Simulation summary

L12 PtCu<sub>3</sub>
functional: GGA-PBEsol
e-ph coupling constant: 0.129
electronic mean free path at T = 300 K: 28.61 nm

zirconium carbosulfide MAX phase [P6<sub>3</sub>/mmc], +3% (10-10) biaxial strain, out-of-plane dimension fixed
functional: GGA-PBEsol
e-ph coupling constant: 0.150
electronic mean free path at T = 300 K: 18.96 nm

WNb [Fd-3m]
functional: r²SCAN
e-ph coupling constant: 0.367
electronic mean free path at T = 300 K: 12.39 nm

Ga<sub>2</sub>NP [P3m1], biaxially strained by +1.2% in the (10-10) plane
functional: r²SCAN
remark: doubtful
e-ph coupling constant: 0.141
electronic mean free path at T = 300 K: 32.42 nm

SrAu2 [Fd-3m], on the lattice of SrPd2
functional: GGA-PBEsol
e-ph coupling constant: 0.329
electronic mean free path at T = 300 K: 8.081 nm

tantalum [Im-3m], +2.25% [110]/[001] shear strain
functional: GGA-PBEsol
e-ph coupling constant: 0.967
electronic mean free path at T = 300 K: 3.589 nm
experimental value: unstrained Ta (Im-3m): electron–phonon coupling constant 0.65

RuAuZn<sub>2</sub> [Fm-3m], in the unit cell of RuCuZn<sub>2</sub>
functional: r²SCAN
e-ph coupling constant: 0.083
electronic mean free path at T = 300 K: 35.35 nm

Sc3AlC [Cmmm]
functional: GGA-PBEsol
remark: doubtful
e-ph coupling constant: 0.220
electronic mean free path at T = 300 K: 4.502 nm

aluminum
functional: r²SCAN
e-ph coupling constant: 0.373
electronic mean free path at T = 300 K: 27.24 nm
experimental value: electron–phonon coupling constant 0.42 (inversion of superconducting tunnelling spectra)

Ti4C3 [C2/m], on the lattice of V4C3
functional: r²SCAN
e-ph coupling constant: 0.258
electronic mean free path at T = 300 K: 12.75 nm

TaZr<sub>2</sub>W<sub>2</sub>Mo [Amm2]
functional: r²SCAN
e-ph coupling constant: 1.298
electronic mean free path at T = 300 K: 3.141 nm

ScNbW<sub>4</sub> [F-43m], in the unit cell of ScZrW<sub>4</sub>
functional: GGA-PBEsol
e-ph coupling constant: 0.206
electronic mean free path at T = 300 K: 16.11 nm

Ti<sub>3</sub>C<sub>2</sub> [C2/m]
functional: GGA-PBEsol
e-ph coupling constant: 0.221
electronic mean free path at T = 300 K: 9.581 nm

HfZrTa<sub>2</sub>N<sub>4</sub> [Pmm2]
functional: r²SCAN
e-ph coupling constant: 0.438
electronic mean free path at T = 300 K: 6.247 nm

ZnPtAs [F-43m]
functional: r²SCAN
remark: doubtful: two programs disagree under PBEsol
e-ph coupling constant: 1.245

Zr<sub>2</sub>VN<sub>3</sub> [Amm2], in the unit cell of Nb<sub>2</sub>VN<sub>3</sub>
functional: r²SCAN
e-ph coupling constant: 0.484
electronic mean free path at T = 300 K: 4.281 nm